r²SCAN predicts that Ca2AlSi3 (space group Imm2) has an average volume per atom of 21 A^3/atom.
EAM (force field) predicts that Ni8AgAu (space group No. 10) has an average volume per atom of 12 A^3/atom.
r²SCAN predicts that CdPt5P (space group No. 123) has an average volume per atom of 16 A^3/atom.
TM gives MgRuIrSn (space group No. 216) an average volume per atom of 15 A^3/atom.
PBEsol predicts that Y2PtSi (space group No. 38) has an average volume per atom of 22 A^3/atom.
PBEsol predicts that Tl2HSBr (space group No. 11) (-2% uniaxial strain along [100]) has an average volume per atom of 25 A^3/atom.
r²SCAN predicts that AgCuMn2O4 (space group No. 187) (remark: not the ground state) has an average volume per atom of 12 A^3/atom.
PBEsol gives CaHgSe2 (space group No. 166) an average volume per atom of 24 A^3/atom.
HSE06 predicts that BaGa2O4 (space group No. 182) has an average volume per atom of 16 A^3/atom.
r²SCAN predicts that ordered Sn0.25Si0.75 (space group No. 164) has an average volume per atom of 23 A^3/atom.
Experimentally, SiS2 (I-42d) has a volume of 21.34 Å³/atom (diffraction). PET-OMAD-S+D3(BJ) (machine-learned potential) gives tetragonal SiS2 (space group No. 122) an average volume per atom of 20 A^3/atom.
optB88-vdW predicts that GeSi5 (space group No. 12) has an average volume per atom of 21 A^3/atom.
In experiments on GaN (P63mc), the volume is 11.52 Å³/atom (diffraction). TM gives rock-salt GaN (space group Fm-3m) an average volume per atom of 10 A^3/atom.
Experimentally, Sb2Te2Se (R-3m) has a volume of 30.32 Å³/atom (302 K, diffraction). MACE-MPA-0 (machine-learned potential) predicts that Sb2Te2Se (space group Immm) has an average volume per atom of 32 A^3/atom.
r²SCAN predicts that Ba2Y2LiAg3 (space group No. 107) has an average volume per atom of 29 A^3/atom.
HSE06 gives MgInI2Cl (space group P4/mmm) an average volume per atom of 33 A^3/atom.
HSE06+D3(BJ) gives ZrPtSe2Te2 (space group No. 6) an average volume per atom of 23 A^3/atom.
rVV10 predicts that Pt2S2SeTe (space group No. 6) has an average volume per atom of 21 A^3/atom.
PET-MAD-S 1.6 (machine-learned potential) gives Ba2ZnWSe6 (space group No. 225) an average volume per atom of 26 A^3/atom.
In the lab, Mn (I-43m) shows a volume of 12.20 Å³/atom (diffraction). MS-B86bl gives Mn (space group No. 166) an average volume per atom of 10 A^3/atom.
MACE-MPA-0 (machine-learned potential) predicts that Ag2SnGeAs2 (space group P1) has an average volume per atom of 24 A^3/atom.
r2SCAN+rVV10 predicts that TeS2 (space group No. 5) (at 3 GPa) has an average volume per atom of 24 A^3/atom.
In the lab, TiO2 (Pbca) shows a volume of 10.72 Å³/atom (diffraction). r2SCAN+D3(BJ)-ATM predicts that brookite (TiO2) has an average volume per atom of 11 A^3/atom.
r2SCAN-L gives SiPtO4 (space group No. 10) an average volume per atom of 9 A^3/atom.